Compound; Symmetry; expt.; Method; Result
GeOF2; Pnna; -; r²SCAN+rVV10; "nearest neighbours (Ge–F) 1.70 Å; nearest neighbours (Ge–O) 1.75 Å"
triclinic Na2TlTiCl6; #1; -; r²SCAN+U+rVV10; electron effective mass 14.00 m_e
cubic Ca2MgIn; #225; -; r2SCAN; "unscreened plasma energy of free electrons 4.63 eV; lowest plasmon 10.13 eV; plasmonic quality −ε1/ε2 at 633 nm 0.08; sunlight absorbed by an opaque piece 37 %; daylight through a 10 nm film 24 %; mean interband ε2 from 800 to 2500 nm 28"
orthorhombic Sc2Pt4Si3; #64; -; r2SCAN; "plasma frequency 2.90 eV; rms Fermi velocity 4.10 ×10⁵ m/s; resistivity times mean free path 26.1 ×10⁻¹⁶ Ω m²; lowest plasma frequency 2.82 eV; highest plasma frequency 2.94 eV; resistivity times mean free path along best axis 25.8 ×10⁻¹⁶ Ω m²"
monoclinic Zr3NbSb; #12; -; r2SCAN; "unscreened plasma energy of free electrons 2.57 eV; least unscreened plasma energy over polarisations 2.03 eV; lowest plasmon 17.77 eV; sunlight absorbed by an opaque piece 41 %; daylight through a 10 nm film 17 %; width of hyperbolic range 0.00 eV"
rhombohedral Tl3PaU3S8; #166; -; HSE06; calculated band gap 0.63 eV
monoclinic C10H10Cl4N4Zn; #15; -; r²SCAN+rVV10; "mean Bader charge (Zn) 1.21 e; mean Bader charge (C) 0.34 e; mean Bader charge (N) -1.31 e; mean Bader charge (H) 0.24 e; mean Bader charge (Cl) -0.46 e"
hexagonal TiNi4Rh; #191; -; r2SCAN; "states at the Fermi level per eV per atom of its element (Ti 3d) 0.28; states at the Fermi level per eV per atom of its element (Ni 3d) 1.09; states at the Fermi level per eV per atom of its element (Rh 4d) 0.38"
tetragonal Ru4RhGa5; #123; -; r2SCAN; "resistivity times mean free path along worst axis 13.0 ×10⁻¹⁶ Ω m²; spin polarisation of current 0.0 %"
Fr2NaHgF6; Fm-3m; -; r2SCAN; states at Fermi level with spin-orbit coupling 0.68 per eV per atom
SrSc2Te4; Pnma; -; r²SCAN+rVV10 shifted to the HSE06 gap; "refractive index at long wavelengths 3.03; electronic permittivity 9.19; refractive index at 589 nm 3.85; birefringence at long wavelengths 0.096; birefringence at 589 nm 0.272; onset of direct absorption at 1 per μm 1.61 eV"
monoclinic CaZn3O4; #8; -; r2SCAN; bulk modulus 123 GPa
triclinic Cs2Li2GeS4; #2; -; r²SCAN+rVV10; "field gradient Vzz (Ge) -4.80 ×10²¹ V/m²; field gradient's asymmetry (Ge) 0.53; quadrupole coupling size (Ge) 22.8 MHz; highest NQR line (Ge) 3.70 MHz"
RbSm2CuSe4; Cmcm; -; r²SCAN+rVV10 shifted to the HSE06 gap; "refractive index at long wavelengths 2.53; electronic permittivity 6.38; refractive index at 589 nm 2.74; birefringence at long wavelengths 0.129; birefringence at 589 nm 0.197; onset of direct absorption at 1 per μm 1.94 eV"
trigonal BaAg2MnV2O8; #147; -; r²SCAN+U; bulk modulus 88 GPa
cubic ZnCoFe4O8; #216; Co0.5Zn0.5Fe2O4 (alloy, Fd-3m): saturation moment per atom = 0.8286 μB (nanostructure, 4 K, VSM to 10 T); r²SCAN+U; magnetic moment 1.21 μB/atom